DFT results

| Formula | Space group | Case | Method | Result | experiment |
|---|---|---|---|---|---|
| ZrCdN2 | P3m1, trigonal | constrained to the ZnZrN2 lattice | BLYP | theoretical min. direct gap 1.944 eV | - |
| Ag3Cd2AsO6 | C2/m | - | HSE12s | theoretical min. direct gap 1.654 eV | - |
| HfZr2S2Se4 | P3m1, trigonal | constrained to the Zr2TiS2Se4 lattice | DFT-r2SCAN | theoretical min. direct gap 1.172 eV | - |
| Zn4SrBaO6 | C2/m, monoclinic | - | DFT-HSE06 | theoretical min. direct gap 2.869 eV | - |
| Zn2Cd3S5 | I-4m2, tetragonal | - | DFT-r2SCAN | theoretical min. direct gap 1.820 eV | - |
| BiCsCl6 | R-3m, rhombohedral | - | DFT-HSE06 | theoretical min. direct gap 1.992 eV | - |
| Mg2ZrTiO6 | R3 | +1.2% biaxial strain in the (11-20) plane | DFT-PBEsol | theoretical min. direct gap 3.564 eV | - |
| HfLi2K2S4 | C2/m, monoclinic | constrained to the K2Li2HfSe4 lattice | MGGAC | theoretical min. direct gap 2.370 eV | - |
| C7H9NO2S | P1, triclinic | -0.75% equibiaxial strain in (100) | revM11 | theoretical min. direct gap 10.56 eV | - |
| C8H10ClN3O | P-1, triclinic | - | r2SCAN+D4 | theoretical min. direct gap 3.059 eV | - |
| Ga2TlAg3S6 | I-4, tetragonal | constrained to the Ag3TlGa2Se6 lattice | DFT-HSE06 | theoretical min. direct gap 1.182 eV | - |
| WSnO5 | C2, monoclinic | under uniaxial strain of +3% in the [010] direction | M06-2X | theoretical min. direct gap 7.193 eV | - |
| Sn3MgO4 | Amm2 | - | rVV10 | theoretical min. direct gap 2.009 eV | - |
| CTe2 | Pnma, orthorhombic | - | HSE06+D3 | theoretical min. direct gap 1.846 eV; reciprocal of the direction-averaged inverse hole effective mass 0.744 m_e | - |
| thortveitite (Sc2Si2O7) | C2/m, monoclinic | external pressure of 10 GPa | DFT-HSE06 | theoretical min. direct gap 6.863 eV; reciprocal of the direction-averaged inverse hole effective mass 2.530 m_e | - |
| ScTlTe2O8 | P-3m1 | - | DD-RSH-CAM | theoretical min. direct gap 6.189 eV | - |
| C18H10F3NO6S4 | P-1, triclinic | external pressure of 3 GPa | DFT (LDA) | theoretical min. direct gap 0.834 eV | - |
| C10H10F6ClN2P | C2/m, monoclinic | - | DSH+SOC | theoretical min. direct gap 7.597 eV | - |
| C2H4P4 | Cc, monoclinic | external pressure of 3 GPa | HSEsol | theoretical min. direct gap 2.009 eV; reciprocal of the direction-averaged inverse hole effective mass 1.131 m_e | - |
| BNH2 | P43212, tetragonal | - | HSE06+D3(BJ) | theoretical min. direct gap 6.749 eV; reciprocal of the direction-averaged inverse hole effective mass 4.575 m_e | - |
| PbCd3SeTe3 | P3m1, trigonal | constrained to the Cd3HgSeTe3 lattice | evGW0@r2SCAN | theoretical min. direct gap 1.778 eV | - |
| CS2 | Cmce, orthorhombic | external pressure of 3 GPa | DFT-r2SCAN | theoretical min. direct gap 2.577 eV | - |
| Ag3KRb2Sb2 | R-3m, rhombohedral | - | B1WC | theoretical min. direct gap 2.090 eV | - |
| C2Cl4N3P | Cmcm, orthorhombic | external pressure of 0.5 GPa | evGW0@r2SCAN | theoretical min. direct gap 6.581 eV | - |
| Be2SrNa2F8 | R-3m, rhombohedral | - | DFT-HSE06 | theoretical min. direct gap 9.355 eV | - |
| CaAl2Te4 | I422 | +3% biaxial strain in the (110) plane | DFT-HSE06 | theoretical min. direct gap 2.154 eV; reciprocal of the direction-averaged inverse hole effective mass 0.512 m_e; energy relative to the unstrained structure 11.50 meV atom⁻¹; average in-plane stress (tensile positive) 1.870 GPa | - |
| CH5NSe2 | Pc, monoclinic | external pressure of 4 GPa | HSE06+D3 | theoretical min. direct gap 1.675 eV | - |
| Cd2SSe | I41/amd, tetragonal | - | mBEEF | theoretical min. direct gap 1.108 eV | - |
| NaH6PO6 | P212121, orthorhombic | external pressure of 5 GPa | DD-r2SCANH | theoretical min. direct gap 10.62 eV | - |
| okayamalite (Ca2B2SiO7) | - | +2% strain along the [100] axis, no transverse cell relaxation | GW (G0W0 from PBEsol) | theoretical min. direct gap 8.251 eV | - |
| BiAs2InSe2Te4 | Pm, monoclinic | +1.5% equibiaxial strain in (001) | mTASK | theoretical min. direct gap 0.629 eV | - |
| beta-SnSe | Cmcm | -3% biaxial strain in the (001) plane | DFT-HSE06 | theoretical min. direct gap 0.664 eV; reciprocal of the direction-averaged inverse hole effective mass 0.091 m_e | unstrained SnSe (orthorhombic layered Pmcn, Pnma): smallest direct gap = 1.05 eV (300 K, polarised white-light reflection/transmission); unstrained SnSe (orthorhombic, distorted NaCl, Pnma): hole mass = 0.15 m_e |